Within r2SCAN, Ba4Ta2O9 (P63/m) (-2.4% uniaxial strain along [1-100]) is found to have an avg. transverse strain ε_T of 0.820 %.

Within HSE06, half-Heusler PbPtHf is found to have a Hill shear modulus of 65.00 GPa, a Hill Young's modulus E_H of 169.5 GPa, an elastic stiffness constant C11 of 217.1 GPa, an elastic stiffness constant C12 of 107.4 GPa, an elastic stiffness constant C44 of 72.78 GPa and a Poisson's ratio (Voigt–Reuss–Hill average) of 0.304.

Within HSE06, WOCl4 (I4, #79) is found to have a theoretical electronic band gap of 2.91 eV.

Ga2Fe6N (P4/mmm, #123) (+2.4% biaxial strain in the (001) plane, other dimensions held) was studied in r2SCAN, where its net magnetic moment μ equals 1.69 μB per atom.

Within HSE06, Sn3Ag3Y3SrBa2 (Imm2, #44) (+2% biaxial strain in the (100) plane) is found to have a theoretical electronic band gap of 0.00 eV.

Within BEEF-vdW, Ga2Co3Mn (P-3m1, #164) (remark: doubtful: it includes the strain energy of another functional's geometry) is found to have a formation energy per atom of -0.24 eV per atom.

Within r2SCAN, Ti3InN (Pm-3m) (-2.4% biaxial strain in the (111) plane) is found to have a volume per atom of 14.5 Å³/atom.

Within PBEsol, Au4SeS (R-3m, #166) is found to have a formation energy per atom of 0.21 eV per atom.

Co6ZrGe4Si2 (P-6m2, #187) (+3% biaxial strain in the (0001) plane) was studied in SCAN, where its near-Fermi-level density of states (DOS, window half-width ≈ 0.4 eV) equals 0.527 states/eV per atom.

Within PET-OMAD-S (machine-learned potential), SiGe3 (P3m1, #156) is found to have a volume per atom of 22.0 Å³/atom.

Within PET-OMat-S (machine-learned potential), HfLa3N2 (I4/mmm, #139) is found to have a Hill shear modulus of 39.82 GPa, a Hill Young's modulus E_H of 102.7 GPa, an elastic stiffness constant C11 of 116.5 GPa, an elastic stiffness constant C12 of 55.19 GPa, an elastic stiffness constant C13 of 46.69 GPa and an elastic stiffness constant C33 of 226.8 GPa.

Within HSE06, ZrAgGe (I4/mmm) (on the lattice of ZrCuGe) is found to have a theoretical electronic band gap of 0.00 eV.

Within r2SCAN+rVV10, Sn2TiS6 (P-31m, #162) is found to have a volume per atom of 22.1 Å³/atom.

Au2ScYSi2 (P3m1, #156) was studied in PBEsol, where its volume per atom equals 18.5 Å³/atom.

Ni5Pd (C2/m, #12) (spins alternating (010) planes) was studied in SOGGA, where its near-Fermi-level density of states (DOS, window half-width ≈ 0.4 eV) equals 2.230 states/eV per atom and its maximum local spin moment equals 0.355 Bohr magnetons.

C2H2N4O12 (P21/c, #14) (-1.2% biaxial strain in the (010) plane) was studied in HSE06+D3(BJ), where its m_e* equals 6.50 mₑ.

Within PBEsol, Ta2SrO6 (C2/m, #12) is found to have a volume per atom of 14.6 Å³/atom. As measured, Ta2SrO6 (Pnma) has a volume of 13.12 Å³/atom (diffraction).

Within HSE06, ZrAu2K2Te4 (C222, #21) is found to have an optical absorption threshold at 10 per micron of 2.145 eV, a reflectance at 589 nm of 31.58 %, a real part of the complex refractive index at 589 nm of 3.515, an Im(ñ) at 589 nm of 0.406, a real part of the complex refractive index at 193 nm of 2.009 and an Im(ñ) at 193 nm of 1.331.

Within PBEsol, GaZn3Sr4 (Pmm2, #25) (remark: without LO-TO splitting) is found to have a highest Γ-point phonon frequency of 188 cm-1.

CdYAsO (P4/nmm, #129) was studied in MACE-MPA-0 (machine-learned potential), where its elastic stiffness constant C44 equals 4.97 GPa, its Poisson's ratio (Voigt–Reuss–Hill average) equals 0.391, its isotropic aggregate V_P equals 3.830 km/s, its transverse elastic wave velocity in the polycrystal equals 1.619 km/s and its Debye temperature (elastic) equals 203.8 K.

Within PET-OMat-S (machine-learned potential), Al2PdNi5 (I4/mmm, #139) is found to have a lowest ω_opt(Γ) (< 0 if imaginary) of 96.67 cm-1.

SnCu2Sb (P-6m2, #187) was studied in PET-OMat-S (machine-learned potential) (remark: without LO-TO splitting), where its highest Γ-point phonon frequency equals 217 cm-1.

Within PET-OMat-S (machine-learned potential), Sc2Ru3Co (R-3m) (+2% uniaxial strain along [0001]) is found to have a volume per atom of 15.8 Å³/atom.

Within r2SCAN, Hg4MgS5 (P3m1, #156) (P3m1 order with 10% unlike pairs) is found to have a volume per atom of 25.5 Å³/atom.

Within PBEsol, Ca2PdAu3Al2 (P3m1) is found to have a bulk modulus B of 71 GPa.

Within vdW-DF, Pb2Mg2CsAs3 (Pmmm, #47) (on the lattice of CsMg2Cd2As3) is found to have a near-Fermi-level density of states (DOS, window half-width ≈ 0.2 eV) of 0.140 states/eV per atom.

Ga4As3Bi (P-43m, #215) was studied in HSE06, where its volume per atom equals 24.8 Å³/atom.

HgCdTl4Te4 (P2/m, #10) was studied in LDA (remark: doubtful: it includes the strain energy of another functional's geometry), where its formation energy per atom equals -0.09 eV per atom.

Mg2FePtO6 (R-3) was studied in SevenNet-0 (machine-learned potential), where its volume per atom equals 11.0 Å³/atom.

Within LDA (VWN), Au3ZrSr2Sb4 (P-4m2, #115) is found to have a near-Fermi-level density of states (DOS, window half-width ≈ 0.2 eV) of 0.477 states/eV per atom.

B2AsN (R3m, #160) was studied in r2SCAN+SOC, where its formation energy per atom equals 0.02 eV per atom.

Within PET-OMat-S (machine-learned potential), MnSr2O3 (C2/c, #15) (-2% biaxial strain in the (001) plane) (remark: not the ground state) is found to have a volume per atom of 16.1 Å³/atom.